Compound	Symmetry	System	Method	Remark	Result	expt.
ScRh4Ga3	R-3m	-	PBEsol	-	minimum optical phonon frequency ω_min at the Γ point (imaginary modes negative) 114.3 cm⁻¹	-
Ca2WInO6	Fm-3m	-	r2SCAN	-	volumetric mass density 6.008 g/cc; mean nearest-neighbour (NN) spacing 2.140 Å; unit-cell parameter a 8.067 Å; avg. NN distance at the Ca site (12 neighbors) 2.853 Å	-
Ga2AlPTe3	Cm, no. 8	-	MACE-MPA-0 (machine-learned potential)	-	bulk modulus B 40 GPa	-
HfCrNb2C4	C2/m, no. 12	without spin polarization	PBEsol	-	electronic density of states near the Fermi level (within about 0.4 eV) 0.582 states/eV per atom; total energy with respect to the ferromagnetically initialized calculation 167.6 meV per Cr atom	-
Ni2AuIn	Pm-3m	-	MGGAC	-	electronic density of states near the Fermi level (within about 0.4 eV) 0.563 states/eV per atom	-
CoAgCuAl	Pmmm, no. 47	-	PBEsol	-	formation energy per atom -0.06 eV per atom	-
Ru3Pt5	Cmmm, no. 65	lattice fixed to that of Ru3Ni5	mBEEF	-	electronic density of states near the Fermi level (within about 0.2 eV) 0.883 states/eV per atom	-
Ti4FeRh	P4/mmm, no. 123	-1.5% [110] uniaxial strain	LAK	-	calculated E_gap 0.00 eV	-
Ge6Si3C	R3m	-	TPSS	-	electronic density of states near the Fermi level (within about 0.2 eV) 0.056 states/eV per atom	-
ordered SnS0.75Se0.25	Amm2, no. 38	-	rev-vdW-DF2	-	m_e* 0.20 m_e	-
NaCaP	F-43m	-	PBEsol	-	index of refraction n for 193 nm light 0.987; Im(ñ) at 193 nm 1.561; long-wavelength index of refraction (isotropic average) 2.466; optical birefringence (extraordinary minus ordinary) 0.000	-
ordered KGaS1.5Se0.5	R3m, no. 160	lattice fixed to that of Tl2Ga2S3Se	rev-vdW-DF2	-	electronic density of states near the Fermi level (within about 0.2 eV) 1.000 states/eV per atom	-
LiBGeO4	I-4, no. 82	-0.5% biaxial strain parallel to (110)	GW (G0W0 from PBE)	-	calculated E_gap 7.55 eV	-
Nb3WMo4	P4/mmm	-	HSE06	-	calculated E_gap 0.00 eV	-
Mg8Cu5AuGe2	C2/m, no. 12	-	BEEF-vdW	-	electronic density of states near the Fermi level (within about 0.4 eV) 0.294 states/eV per atom	-
ordered AlSe0.5S0.5	P21/m, no. 11	-	HSE06+D3(BJ)	doubtful: it includes the strain energy of another functional's geometry	formation energy per atom -0.90 eV per atom	-
C6HF5O	Cc, no. 9	-	HSE06+D3(BJ)	-	cell volume per atom 11.8 Å³ per atom	volume = 12.02 Å³/atom (292 K, diffraction)
YCu2Sn2	P4/nmm, no. 129	-	r2SCAN	-	unit-cell parameter a 4.341 Å; length of lattice vector c 10.74 Å; volumetric mass density 7.441 g/cc; mean nearest-neighbour (NN) spacing 2.690 Å; minimum first-shell distance around Sn 2.482 Å; distance from tin to the furthest atom in its first coordination sphere 2.637 Å	-
Cs2N3Br	P4/mbm, no. 127	-	r2SCAN	-	VRH shear modulus G 8.84 GPa; E_VRH 22.50 GPa; elastic stiffness coefficient c11 27.79 GPa; elastic stiffness coefficient c12 12.12 GPa; elastic stiffness coefficient c13 10.04 GPa	-
strontium hafnium selenide	Amm2, no. 38	lattice fixed to that of BaHfSe3	HSE06	-	calculated E_gap 0.80 eV	-
AgC5N6H3	P21/c, no. 14	-	r2SCAN	-	distance from hydrogen to the furthest atom in its first coordination sphere 1.085 Å	-
Ni2AuZn	P4/mmm, no. 123	P = 2.5 GPa	HISS	doubtful: the cell isn't fully relaxed	electronic density of states near the Fermi level (within about 0.2 eV) 0.249 states/eV per atom; DOS spin polarization near E_F -11.08 %; largest single-site spin moment (m_max) 0.998 μB	-
ZrNiPdSi2	I-4m2	-	HSE06	-	electronic density of states near the Fermi level (within about 0.2 eV) 0.390 states/eV per atom; VRH shear modulus G 73.33 GPa; E_VRH 193.4 GPa; elastic stiffness coefficient c11 239.7 GPa; elastic stiffness coefficient c12 124.1 GPa; elastic stiffness coefficient c13 149.9 GPa	-
ScAlO3	P21/m	-	PBEsol	-	formation energy per atom -3.33 eV per atom	-
FeGaI6	Cm	at 0.5 GPa	rev-vdW-DF2	-	net spin moment 0.62 Bohr magnetons per atom	-
Rb2NiF5	P4/mmm, no. 123	ferromagnetic configuration	OFR2	doubtful: it includes the strain energy of another functional's geometry	formation energy per atom -2.34 eV per atom	-
Mn6GaGe	P4/mmm, no. 123	+1% biaxial strain parallel to (100)	PET-OMat-S (machine-learned potential)	-	cell volume per atom 12.2 Å³ per atom	-
AlBN2	P3m1, no. 156	+0.75% biaxial strain parallel to (0001)	PBEsol	without LO-TO splitting	maximum zone-center phonon frequency (no LO-TO splitting) 1017 cm⁻¹	-
Y4Pt3Ga	Pmm2	-2% biaxial strain in the (001) plane	HSE06	-	electronic density of states near the Fermi level (within about 0.2 eV) 0.638 states/eV per atom; E(ε) − E(0) 7.871 meV atom⁻¹; half-trace of the in-plane stress tensor (compression negative) -2.703 GPa	-
Ta3NbW2Co2	Pmm2	-	LDA	doubtful: it includes the strain energy of another functional's geometry	formation energy per atom -0.08 eV per atom	-
CoHfF6	R-3	-	HSE06	-	net spin moment 0.38 Bohr magnetons per atom	-
Rb2CaMn2Te4	C2/m, no. 12	lattice fixed to that of Cs2CaMn2Te4	HSE06	-	net spin moment 0.00 Bohr magnetons per atom	-